Compound  Theory  Remark  ω_max(Γ) [1/cm]  expt.
tetragonal zirconium(IV) oxide  PBEsol  without LO-TO splitting  641  highest zone-centre phonon 648 cm⁻¹ (tetragonal, powder, Raman spectroscopy)